Formula, Symmetry, System, Theory, Result, measured
rhombohedral TaLaCa₂O₆, R3̄, 20 GPa, DFT (r2SCAN), calculated Eg (direct) 4.480 eV, -
monoclinic In₅P₃AsSb, Cm, (001) plane strained biaxially by +2.25%, PBE0-1/3, calculated Eg (direct) 1.473 eV, -
montroydite (HgO), Pnma, -, PBEsol0, calculated Eg (direct) 3.367 eV, -
HfSSe, C2/m, -, rVV10, calculated Eg (direct) 0.653 eV, -
orthorhombic CdP₂, Pna2₁, -, TASK, calculated Eg (direct) 2.428 eV, "CdP2 (P43212): band gap 2.06 eV (single crystal, 300 K)"
rhombohedral AlIn₂Sc₂N₅, R3m, 4 GPa, TASK, calculated Eg (direct) 3.410 eV, -
orthorhombic Li₂SiSSe₂, Imm2, fixed Li₂GeSSe₂ cell, LC-ωPBE, calculated Eg (direct) 6.269 eV, -
monoclinic Sc₂HgSe₂Te₂, C2, -, DFT (LDA), calculated Eg (direct) 1.216 eV, -
double perovskite Ba₂LiO₆I, -, -, DD-RSH-CAM, calculated Eg (direct) 6.441 eV, -
monoclinic Ba₄SbICl₄, Cm, -, TPSSh, calculated Eg (direct) 2.289 eV, -
RaMg2TeS2, Immm, -, mBJ, calculated Eg (direct) 2.335 eV, -
Ca4OS3, Pmn21, +2.4% shear strain between [100] and [010], hybrid DFT (HSE06), calculated Eg (direct) 3.896 eV; strain energy Es 0.199 meV per atom; stress in shear 0.104 GPa, -
tetragonal BiMgK, P4/nmm, 2 GPa, GW (G0W0 from r2SCAN), calculated Eg (direct) 1.599 eV, "BiMgK (P4/nmm) at ambient pressure: band gap 0.02 eV (single crystal, 5.2 K, scanning tunnelling spectroscopy)"
monoclinic TiAg₂BaF₈, P2/m, -, HISS, calculated Eg (direct) 4.547 eV, -
orthorhombic Lu₂MgO₄, Cmce, fixed MgLa₂O₄ cell, DD-PBE0, calculated Eg (direct) 5.141 eV, -
Zr3Si4C7, R3m, -, hybrid DFT (HSE06), calculated Eg (direct) 1.522 eV; hole effective mass mh* harmonically averaged over directions 1.721 m_e, -
rhombohedral ZnSiN₂, R3m, 20 GPa, HSE06+D3(BJ), calculated Eg (direct) 2.577 eV, -
hexagonal Al₂CuAgO₄, P6̄m2, (0001) plane strained biaxially by +1%, hybrid DFT (HSE06), calculated Eg (direct) 3.599 eV, -
CuPt-ordered AlInP₂, -, 2 GPa, Hartree-Fock, calculated Eg (direct) 8.513 eV, "Al0.5In0.5P (alloy, F-43m): smallest direct gap 2.61 eV (film, 6e+17 carriers per cm³, p-type cladding layer in laser structure, photoreflectance)"
NaAlSe2, C2, +2.4% uniaxial strain along [010], DFT (r2SCAN), calculated Eg (direct) 3.362 eV, -
AlBP2, R3m, at 2 GPa, PBE0, calculated Eg (direct) 3.187 eV, -
tetragonal SnBe₂GeP₄, I4̄, -, PBEsol+D3, calculated Eg (direct) 1.124 eV, -
Li2TaBiO6, R3, +1.5% biaxial strain in the (0001) plane, MS1, calculated Eg (direct) 1.908 eV, -
monoclinic AlInSc₂N₄, P2/m, "ε_[100] = +1.2%, uniaxial", DD-RSH-CAM, calculated Eg (direct) 2.988 eV, -